First-principles data

| Crystal | Symmetry | System | observed | Functional | Result |
|---|---|---|---|---|---|
| ZnGeC | #2 | - | - | r²SCAN | density 5.08 g/cm³; energy above competing phases 72 meV/atom; cohesive energy 4.25 eV/atom; states at Fermi level 0.09 per eV per atom |
| Ti4FeC3 | Pmma | - | - | r²SCAN | theoretical band gap 0.00 eV |
| TaPtCu | #62 | - | - | r²SCAN | density 16.32 g/cm³; energy above competing phases 30 meV/atom; cohesive energy 6.28 eV/atom; states at Fermi level 0.40 per eV per atom |
| YGeRuO6 | #149 | - | - | HSE | theoretical band gap 2.60 eV |
| CaF2-type iron disilicide (111) surface | - | - | FeSi2 (Cmce): work function 4.7 eV (film, ultraviolet photoelectron spectroscopy) | r²SCAN | work function 5.08 eV |
| Ni5SbS2 | #139 | - | - | derived from a Pourbaix diagram (r2SCAN, with tabulated energies of ions and oxides) | largest driving force per Ni atom to decompose in water at pH 14 from −0.2 to 0.2 V 0.32 eV |
| BaSi(PO4)2 | #12 | - | - | diffusion Monte Carlo on cohesion (with LDA's fixed nodes) | cohesive energy by diffusion Monte Carlo 5.84 eV per atom |
| NaTaO2 | #194 | - | - | r²SCAN | net moment 0.00 μB per atom |
| Ga8Si | #53 | - | - | r²SCAN | energy of formation 0.03 eV per atom |
| GdBi3O6 | #52 | - | - | r2SCAN+rVV10 | theoretical band gap 2.66 eV |
| NaHgAs | P4/nmm | - | - | the relaxation of a second structure type (r2SCAN) | theoretical change of the functional's gap to the half-Heusler form 0.00 eV; change of volume to the half-Heusler form -1.1 % |
| SbTeI | C2/m | - | - | r2SCAN+rVV10 | bulk modulus 20 GPa |
| HfMnB4 | #55 | compare: mixture | - | GGA-PBEsol | volume in PBEsol 8.53 Å³ per atom; formation energy in PBEsol -0.733 eV per atom; largest moment on an atom in PBEsol 0.00 μB |
| CuSiO3 | Pmma | - | - | r2SCAN+U | density 4.01 g/cm³; energy above competing phases 35 meV/atom |
| potassium phosphide (K3P) | #194 | - | - | r2SCAN+rVV10 | energy of formation -0.36 eV per atom |
| VRhGe | #62 | - | - | r²SCAN | shear modulus 78 GPa; Young's modulus 204 GPa |
| Mn2Si5N8 | P21 | - | - | r²SCAN | volume 11.8 Å³ per atom |
| Cu3MgRh2O6 | #12 | - | - | r²SCAN | energy of formation -1.16 eV per atom |
| MnCo2Ir | Cmcm | - | - | r²SCAN | largest atomic moment 3.62 μB; magnetisation 1.99 T; size of the spin polarisation at Fermi level 54 %; lead of parallel spins over the best other order 161 meV per magnetic atom |
| Ba3Sn3Bi4 | #166 | - | - | r²SCAN | energy of formation -0.56 eV per atom |
| LaV2Ag | #63 | - | - | r²SCAN | density 6.79 g/cm³; energy above competing phases 60 meV/atom; cohesive energy 4.11 eV/atom; states at Fermi level 0.98 per eV per atom |
| RbPO3 | P1 | - | - | r²SCAN | shear modulus 10 GPa; Young's modulus 27 GPa |
| Sn4C | #51 | - | - | r²SCAN | net moment 0.00 μB per atom |
| Cu3FeO6 | #206 | - | - | r2SCAN+U | density 5.66 g/cm³; energy above competing phases 172 meV/atom; states at Fermi level 0.21 per eV per atom |